Simulation summary

## MnRuP$_2$ (space group P2$_1$/m), (001) face, 6.0 Å film
PET-OMat-S (machine-learned potential) results
γ$_{surf}$: 1.82 J/m²

## Ta$_2$CSe (space group Imm2)
DFT-PBEsol results
length of lattice vector a: 3.088 Å
b: 3.223 Å
c lattice constant: 11.39 Å
crystal density: 13.27 g/cm^3
average nearest-neighbour interatomic distance: 2.356 Å
minimum nearest-neighbour distance: 2.261 Å

## CoFe (space group R-3m), (11-20) face, 6.2 Å film
DFT-PBEsol results
net spin moment: 2.19 μB/atom

## ReTe2 (space group Pa-3)
optB88-vdW results
remark: doubtful
N(E) within ~0.4 eV of E$_F$: 1.028 states/eV per atom

## LiGaO$_2$ (space group Pna2$_1$)
r2SCAN+rVV10 results
remark: doubtful: it includes the strain energy of another functional's geometry
formation enthalpy: -2.27 eV/atom

## ordered Sn$_{0.75}$Si$_{0.25}$ (space group P-4m2)
DFT-PBE results
length of lattice vector a: 4.485 Å
c lattice constant: 6.365 Å

## ScGaAlInO$_6$ (space group R3)
DFT-PBE results
remark: doubtful: it includes the strain energy of another functional's geometry
formation enthalpy: -2.36 eV/atom

## ScBN2 (space group C2/m), (001) surface, 14.6 Å film
DFT-PBE results
average nearest-neighbour interatomic distance: 1.657 Å
slab thickness d between the centres of the outermost atoms: 12.79 Å
minimum nearest-neighbour distance: 1.422 Å

## rock-salt YN
DFT-PBE results
mean atomic volume: 14.8 Å³ per atom
experiment: volume = 14.50 Å³/atom (diffraction)

## ordered Mg$_{0.5}$Zn$_{0.5}$Se (space group P3m1), (11-20) face, 10.4 Å film
DFT-PBE results
E$_{vac}$ − E$_{VBM}$: 5.90 eV

## CoNiSi$_2$ (space group Pmc2$_1$), (110) face, 11.0 Å film
DFT-PBEsol results
E$_{vac}$ − E$_F$: 4.60 eV

## ordered Ge$_{0.3}$Si$_{0.7}$ (space group C2), neutral Ge on the Si site (site 3 of 4), 30-atom cell, Ge-rich
DFT (LDA) results
remark: doubtful: it includes the strain energy of another functional's geometry
E$_f$: -0.01 eV

## BiSbSe$_2$Te (space group C2/m), 2D form, 1 layer
PBE+D3(BJ) results
cleaving energy: 0.41 J/m²

## chalcopyrite CuInSe2 (space group I-42d), (110) surface, 6.1 Å film
SevenNet-0 (machine-learned potential) results
γ$_{surf}$: 0.28 J/m²

## ordered Ta$_{0.5}$Nb$_{0.5}$N (space group Pmm2), (010) face, 10.3 Å film
DFT (r2SCAN) results
average nearest-neighbour interatomic distance: 2.164 Å
slab thickness d between the centres of the outermost atoms: 8.704 Å
minimum nearest-neighbour distance: 2.048 Å

## RbAuI3 (space group C2/m), (100) surface, 5.9 Å film
DFT (r2SCAN) results
average nearest-neighbour interatomic distance: 2.838 Å
slab thickness d between the centres of the outermost atoms: 5.193 Å
minimum nearest-neighbour distance: 2.600 Å

## Sc$_2$InGaO$_6$ (space group R3), Pb replacing Ga, 1 in 4
DFT (LDA) results
remark: doubtful: it includes the strain energy of another functional's geometry
ΔE$_{sub}$: 3.44 eV

## IrSbS (space group Pmn2$_1$), (100) face, 9.6 Å film
PET-OMAD-S (machine-learned potential) results
γ$_{surf}$: 1.45 J/m²

## Fe$_3$Ni$_2$ (space group C2/m), (001) face, 11.0 Å film
DFT-PBE results
N(E) within ~0.2 eV of E$_F$: 0.952 states/eV per atom
spin polarisation in the vicinity of the Fermi level: -57.77 %
maximum local spin moment: 2.735 μB

## coesite (SiO2) (space group C2/c)
DFT-PBE results
length of lattice vector a: 7.263 Å
b: 12.54 Å
c lattice constant: 7.248 Å
β angle of the conventional unit cell: 120.0 degrees
experiment: a = 8.711, b = 4.864, c = 10.714 Å (moganite, monoclinic I2/a, 100 K, synchrotron X-ray powder diffraction, on the paper's own axes)

## Mo$_3$Se$_5$S (space group Cm)
PBE+D3(BJ) results
direction-averaged hole mass m$_h$ (harmonic mean): 0.857 m_e
alloy formation enthalpy from the R3m parent compounds MoSe$_2$ and MoS$_2$: 0.172 meV per atom

## ordered Sn$_{0.75}$Si$_{0.25}$C (space group P-43m)
DFT (LDA) results
formation enthalpy: 0.58 eV/atom

## B1 RbF, (001) face, 17.2 Å film
HSE06@PBE results
electron affinity (EA): 0.67 eV

## NiSnO$_2$Cl$_2$ (space group Pmm2), 2D form, 2 layers
rev-vdW-DF2 results
average nearest-neighbour interatomic distance: 2.185 Å
thickness excluding van der Waals radii: 12.97 Å
mean interlayer distance: 7.700 Å

## Ti$_2$TaMo$_3$ (space group Cmmm), (010) face, 6.9 Å film
DFT-PBEsol results
average nearest-neighbour interatomic distance: 2.674 Å
slab thickness d between the centres of the outermost atoms: 4.707 Å
minimum nearest-neighbour distance: 2.646 Å

## HgZnSSe (space group R3m), (11-20) face, 16.3 Å film
DFT-PBEsol results
E$_{vac}$ − E$_{VBM}$: 5.61 eV

## Co2ZrSi2 (space group I4/mmm), (100) surface, 5.6 Å film
PET-OMat-S (machine-learned potential) results
γ$_{surf}$: 2.41 J/m²

## VSnO$_4$ (space group Cmmm)
hybrid DFT (HSE06) results
net spin moment: 0.17 μB/atom

## thortveitite-type In2Ge2O7 (space group C2/m), (110) surface, 10.6 Å film
HSE06@PBE results
remark: doubtful: the step to a band edge, which was taken from another method's bands, may not hold here
calculated VBM–CBM gap: 3.20 eV
experiment: bulk In2Ge2O7 (C2/m): band gap = 4.43 eV

## ordered MoSe$_{0.5}$S$_{1.5}$, 2D form
DFT (LDA) results
remark: doubtful: the cell and its end members may not have kept one structure
E$_{mix}$ (reference: MoS$_2$ and MoSe$_2$ sheets of the same type): 1.046 meV per atom

## PtIn$_2$ (space group Fm-3m), (110) face, 9.0 Å film
DFT-PBEsol results
calculated VBM–CBM gap: 0.00 eV

## Hf3ZrS8 (space group P2/m), sheet, 2 layers
PBE+D3(BJ) results
average nearest-neighbour interatomic distance: 2.544 Å
thickness excluding van der Waals radii: 8.701 Å
mean interlayer distance: 5.780 Å